First-principles data

Crystal & Symmetry & System & Functional & Result & measured \\
\hline
TbNi2Al & P63/mmc & (10-13) surface, no spin & DFT-r2SCAN & work function 3.7 eV & - \\
cherepanovite (rhodium monoarsenide) & - & - & DFT-r2SCAN & net magnetic moment 0.0 μB/atom & - \\
Ni5 S8 & F$\bar{4}$3m, cubic & - & r2SCAN+rVV10 & surface energy of the lowest termination of the easiest face 0.63 J/m² & - \\
Ti2CSb & P63/mmc & (0001) surface & DFT-PBEsol & work function 5.2 eV & - \\
MgSb2O4 & P42/mbc & - & DFT-HSE06 & calculated band gap 3.4 eV & - \\
2H-gallium arsenide & - & - & DFT-HSE06 & calculated least direct gap 1.44 eV; calculated band gap with spin-orbit coupling 1.32 eV & GaAs (cubic, F-43m): band gap 1.42 eV (direct); GaAs (zincblende, F-43m): band gap 1.42 eV (300 K, spectroscopic ellipsometry) \\
Mo3 Rb1 Se3 & P6$_{3}$/m, hexagonal & - & DFT-r2SCAN & shear modulus 19 GPa; Young's modulus 48 GPa & - \\
Cd1 Hg4 Se1 Te4 & I$\bar{4}$, tetragonal & - & r2SCAN+rVV10 & elongation of the equilibrium shape 1.153; flatness of the equilibrium shape 1; share of the equilibrium shape on its main form of face 55 %; mean surface energy of the equilibrium shape 0.28 J/m²; formation energy of a 5 nm particle -0.163 eV per atom; sphericity of the equilibrium shape 0.92 & - \\
Hf2 O1 Zr1 & Cc, monoclinic & (021) facet & RPBE & adsorption energy of H by RPBE -1.136 eV & - \\
Ba23 La1 O32 Sr8 & P4/mmm, tetragonal & - & r2SCAN0 & calculated band gap 0.0 eV & - \\
B2 LiAg & - & (111) facet & DFT-r2SCAN & work function 3.4 eV & - \\
wurtz-stannite Li$_{2}$CdSnS$_{4}$ & - & - & r2SCAN+rVV10 & volume 22 Å³/atom & volume 22.48 Å³/atom (296 K, diffraction) \\
Sr7W16SbO48 & P1 & - & DFT-HSE06 & density 7.40 g/cm³; energy above competing phases 104 meV/atom & - \\
Fe1 Ir1 O4 & Cmmm, orthorhombic & - & DFT-r2SCAN & shear modulus 92 GPa; Young's modulus 242 GPa & - \\
Ta3AlC2 & P63/mmc & (10-10) surface & DFT-r2SCAN & adsorption energy of CO by r2SCAN -1.742 eV & - \\
RbAu2In5 & Immm & (103) surface & the study of adsorption in BEEF-vdW (on RPBE's structures) & spread of the adsorption energy of H over BEEF-vdW's ensemble 0.10 eV; spread of the adsorption energy of CO over BEEF-vdW's ensemble 0.15 eV; spread of the adsorption energy of H less that of CO over BEEF-vdW's ensemble 0.08 eV & - \\